Calculated properties

With r2SCAN, we obtain for YPd2Al3 [P6/mmm] a net magnetization of 0.00 μ_B/atom. Calculations on GaCoMnV [No. 216] with r2SCAN yield a net magnetization of 0.00 μ_B/atom. Measurements on GaCoMnV (alloy, Fm-3m) find a saturation moment per atom of 0.0925 μB (5 K, magnetization). Calculations on BaAs2 [No. 7] with r2SCAN yield a net magnetization of 0.00 μ_B/atom. With r2SCAN+U, we obtain for Ni2Sr3O5 [No. 71] a net magnetization of 0.00 μ_B/atom. Calculations on Zn5Ir3 [No. 38] with r2SCAN yield a net magnetization of 0.00 μ_B/atom. Calculations on SnCaSr [No. 62] with r2SCAN yield a net magnetization of 0.00 μ_B/atom. Calculations on FeOBr [No. 59] with r2SCAN+U yield a net magnetization of 0.00 μ_B/atom. Calculations on AlTlTe2 [No. 140] with r2SCAN+rVV10 yield a net magnetization of 0.00 μ_B/atom. Calculations on Mo2O3 [No. 12] with r2SCAN yield a net magnetization of 0.00 μ_B/atom. Calculations on Ga2Ca3O6 [No. 139] with r2SCAN+rVV10 yield a net magnetization of 0.00 μ_B/atom. With HSE06, we obtain for La(CN2)Cl [P21/m] a net magnetization of 0.00 μ_B/atom. With r2SCAN, we obtain for Ca2YSe3 [P-3m1] a net magnetization of 0.00 μ_B/atom. Calculations on SnCdGeAsP [No. 1] with r2SCAN+rVV10 yield a net magnetization of 0.00 μ_B/atom. With r2SCAN+U, we obtain for MnCaNaO4 [No. 62] a net magnetization of 0.00 μ_B/atom. With r2SCAN, we obtain for AlAu2Pd2 [No. 139] a net magnetization of 0.00 μ_B/atom. Calculations on Au3Pt [No. 123] with r2SCAN yield a net magnetization of 0.00 μ_B/atom. Calculations on SnZnNi [No. 216] with r2SCAN+rVV10 yield a net magnetization of 0.00 μ_B/atom. With r2SCAN, we obtain for MnWVB4 [No. 44] a net magnetization of 0.00 μ_B/atom. With r2SCAN, we obtain for Pd2Pr3Ge3 [No. 63] (remark: 4f moments left out) a net magnetization of 0.00 μ_B/atom. Calculations on Au3Ag5 [No. 65] with r2SCAN yield a net magnetization of 0.00 μ_B/atom. With r2SCAN+rVV10, we obtain for Nb3Sc11O24 [No. 1] a net magnetization of 0.00 μ_B/atom. With HSEsol, we obtain for Ag2CuPTe4 [Pmn21] a net magnetization of 0.00 μ_B/atom. Calculations on NdCoSi [P4/nmm] with r2SCAN (remark: 4f moments left out) yield a net magnetization of 0.00 μ_B/atom. With r2SCAN, we obtain for ZrSrTeO6 [No. 149] a net magnetization of 0.00 μ_B/atom.